- TlCs4Br5 in I4, tetragonal, +0.5% biaxial strain in the (001) plane: LDA volume 40 Å3/atom
- GeSi6C in R3m, rhombohedral, +2.4% uniaxial strain along [1-100]: BEEF-vdW volume 19 Å3/atom
- Ac2MgO4 in I4/mmm, tetragonal: HSE06 (remark: without LO-TO splitting) top zone-centre optical mode 661 cm⁻¹
- CN2OS2 in P212121, orthorhombic, at 1 GPa: GW (G₀W₀@PBEsol) calculated bandgap 4.3 eV
- rhombohedral BiBaO3, +1.5% biaxial strain in the (11-20) plane: LDA volume 16 Å3/atom [expt.: unstrained BiBaO3 (R-3): volume 16.52 Å³/atom (diffraction)]
- HgPdYGe2 in I-4m2, tetragonal: PBEsol DOS within ~0.2 eV of E_F 0.237 states/eV per atom, arithmetic mean of the Voigt and Reuss shear moduli 32.56 GPa, E_Hill 88.25 GPa, elastic modulus C11 136.6 GPa, elastic modulus C12 75.65 GPa, elastic modulus C13 86.30 GPa
- Co2CdO3 in P3m1, trigonal: PBEsol (remark: not the ground state) calculated bandgap 0.0 eV
- Mn3Nb2Ti in P4/mmm, tetragonal, +0.5% uniaxial strain along [100]: PBEsol total magnetic moment per atom 0.0 μ_B/atom
- La2InAl in Fm-3m: r2SCAN calculated bandgap 0.0 eV
- PdNa2H6 in Fm-3m, cubic, +1% uniaxial strain along [001]: HSE06 calculated minimum direct band gap 4.655 eV
- MgCaSrPAs in Cmc21, orthorhombic: MACE-MPA-0 (machine-learned potential) compression modulus 47 GPa
- Sn2In2Ag in Fmm2, orthorhombic: HSE06 DOS within ~0.4 eV of E_F 0.398 states/eV per atom
- AlGaInAs3 in Imm2, orthorhombic: MS2 calculated bandgap 0.9 eV
- BiAg5F8 in C2/m, monoclinic: r2SCAN min. optical phonon freq. at Γ (imag. as negative) -44.50 cm⁻¹, mean electronic dielectric constant ε_∞ 3.316, zero-frequency electronic refractive index (directional average) 1.821
- AlAg4 in Immm, orthorhombic: PET-OMAD-S (machine-learned potential) (remark: without LO-TO splitting) top zone-centre optical mode 220 cm⁻¹
- ZnIr2Mo in P4/mmm, tetragonal: HSE06 DOS within ~0.2 eV of E_F 0.368 states/eV per atom, ⟨v_F⟩ 8.276 10⁵ m/s, arithmetic mean of the Voigt and Reuss shear moduli 147.5 GPa, E_Hill 373.7 GPa, elastic modulus C11 532.6 GPa, elastic modulus C12 120.3 GPa
- MgCdO2 in R-3m, +1% biaxial strain in the (0001) plane: PBEsol calculated bandgap 1.3 eV
- In2Rh3Sc2 in R-3m, rhombohedral: HSE12s volume 18 Å3/atom
- LaSbO4 in C2/c: HSE06 calculated minimum direct band gap 4.476 eV
- ReFePd in P3m1: PBEsol (remark: not the ground state; doubtful) elastic modulus C13 137.1 GPa, elastic modulus C33 507.2 GPa, elastic modulus C44 102.6 GPa, ν (Hill average) 0.300, speed of sound (longitudinal, polycrystalline) 5.590 km s⁻¹, transverse acoustic velocity v_T in polycrystalline form 2.985 km s⁻¹
- Ir2SnGeSe8 in P-1: rVV10 (remark: doubtful: the cell and its end members may not have kept one structure) IrSnSe4–IrGeSe4 mixing energy (C2/m endmembers as reference) 5.054 meV per atom
- MgBeGe2As2P2 in C2: r2SCAN speed of sound (longitudinal, polycrystalline) 5.811 km s⁻¹, transverse acoustic velocity v_T in polycrystalline form 3.345 km s⁻¹, θ_D from elastic constants 401.5 K
- MoNb5 in Cmmm, orthorhombic: TM DOS within ~0.4 eV of E_F 1.213 states/eV per atom
- Sc2S2Se in Immm, orthorhombic: PET-MAD-S 1.6 (machine-learned potential) min. optical phonon freq. at Γ (imag. as negative) 70.34 cm⁻¹